We ran DFT (PBE) on NbNi3 (Pmmn) and found that its atomic volume is 12.4 Å³/atom. Measurements on it find a volume of 12.32 Å³/atom (diffraction).
We ran SevenNet-l3i5 (machine-learned potential) on InAlGa₂O₆ (Pm) (SL with (m, n) = (2, 2)) and found that its atomic volume is 11.5 Å³/atom.
When a two-dimensional (2D) nanosheet of Cr₂S₂Se (bilayer, parallel stacking, S over S) is calculated with PBE+D3(BJ), the unit cell dimension a is 3.405 Å, the average distance from each atom to its closest neighbor is 2.247 Å, the thickness t measured between outermost atomic centres is 16.66 Å and the distance between the centres of the two layers is 9.943 Å.
When LiAgTi₂ (P4mm) is calculated with MACE-MPA-0 (machine-learned potential), the elastic stiffness constant C44 is 27.40 GPa and the max. Γ phonon freq. (computed cell) is 326.3 cm⁻¹.
When Pb₂CGe (R3m) is calculated with PET-MAD-S 1.6 (machine-learned potential), the atomic volume is 25.3 Å³/atom.
When a two-dimensional (2D) nanosheet of tungsten(IV) sulfide (WS₂) (bilayer, parallel stacking, S over S) is calculated with DFT (LDA), the ionization potential is 5.82 eV.
When Ga2PAs (Cm) is calculated with PET-OMAD-S (machine-learned potential), the enthalpy of formation is -0.35 eV per atom.
We ran PET-OMat-S (machine-learned potential) on Ag2PdSn (Pmn21) and found that its enthalpy of formation is -0.19 eV per atom.
We ran revPBE+D3(BJ)+SOC on a two-dimensional (2D) nanosheet of Cd₂AsI (parallel-stacked bilayer with I in the hollow position) and found that its E_vac − E_CBM is 3.94 eV.
We ran DFT (PBE) on CoCuAlAs (Pmn21) and found that its near-Fermi-level density of states (DOS, window half-width ≈ 0.4 eV) is 0.454 states/eV per atom.
When GaAlTl₂Se₂Te₂ (R3m) (SL with (m, n) = (1, 1)) is calculated with TPSS, the theoretical band gap is 0.00 eV.
When diamond-cubic germanium (Fd3̄m) is calculated with DFT (r2SCAN), the unit cell dimension a is 5.675 Å, the theoretical density is 5.280 g/cm^3, the average distance from each atom to its closest neighbor is 2.457 Å and the mean Ge–neighbor distance (4 nearest neighbors) is 2.457 Å. As measured, it has a = 5.658 Å (diamond, 298 K) and a density of 5.323 g/cm³ (diamond cubic, 293 K).
When LiNaAs₂Se₄ (Cm) (SL with (m, n) = (1, 1)) is calculated with PET-OMAD-S (machine-learned potential), the atomic volume is 22.4 Å³/atom.
When Hf3ZrSi2N2 (Pm) is calculated with DFT (LDA), the near-Fermi-level density of states (DOS, window half-width ≈ 0.4 eV) is 0.384 states/eV per atom.
When a two-dimensional (2D) nanosheet of Ga₂SeS is calculated with PBEsol+D3 (remark: doubtful), the E_vac − E_CBM is 3.46 eV.
We ran SevenNet-l3i5 (machine-learned potential) on MgZnSi2O6 (Cm) (1 + 1 superlattice) and found that its atomic volume is 9.8 Å³/atom.
We ran SCAN on MoWSe₂S₂ (P3m1) (SL with (m, n) = (4, 4)) (remark: doubtful: it includes the strain energy of another functional's geometry) and found that its enthalpy of formation is -0.74 eV per atom.
When a two-dimensional (2D) nanosheet of Bi₂MnTe₄ is calculated with PBE+D3(BJ), the unit cell dimension a is 4.252 Å, the average distance from each atom to its closest neighbor is 2.962 Å and the thickness t measured between outermost atomic centres is 10.84 Å.
When a sheet of Zn2AsBr is calculated with r²SCAN+rVV10 (remark: doubtful), the ionization potential is 4.41 eV.
We ran DFT (PBEsol) on InAlAsBi (Pmm2) and found that its atomic volume is 29.7 Å³/atom.
When SnZrSe₂S₂ (P3m1) (SL with (m, n) = (4, 4)) is calculated with RPBE (remark: doubtful: the gap is so narrow that the bands may be inverted), the average electron effective mass is 0.47 mₑ.
We ran DFT (PBEsol) on Ti₆BSi₂ (P6̄2m) and found that its near-Fermi-level density of states (DOS, window half-width ≈ 0.4 eV) is 0.718 states/eV per atom.
We ran PET-OMAD-S (machine-learned potential) on Zn₄S₂TeSe (I4̄2m) and found that its enthalpy of formation is -0.65 eV per atom.
When HgAs₂ (I4₁22) is calculated with DFT (PBEsol), the atomic volume is 25.3 Å³/atom.